Calculated properties

r2SCAN meta-GGA run on PdNiF₆ (R3̄, No. 148) finished: volume = 11.6 Å³ per atom
DFT (PBEsol) run on MgHgTe₂ (Pmn2₁, No. 31) finished: volume = 34.0 Å³ per atom
DFT (PBEsol) run on IrNiCu4 (P4/mmm) finished: volume = 11.7 Å³ per atom
DFT (PBEsol) run on CdZn₂STe₂ (I4̄m2, No. 119) finished: volume = 26.6 Å³ per atom
DFT (PBEsol) run on L10 VRh finished: volume = 13.3 Å³ per atom [measured: volume 13.58 Å³/atom (diffraction)]
rVV10 run on V₃CrSe₈ (R3̄m, No. 166) finished: volume = 21.0 Å³ per atom
DFT (PBEsol) run on CrBr2 (P42/mnm) (remark: doubtful: it relaxed to a cell whose proportions differ from the given one's by over 8%) finished: volume = 25.0 Å³ per atom
MACE-MPA-0 (machine-learned potential) run on Ti₄Fe (I4/m, No. 87) finished: volume = 15.3 Å³ per atom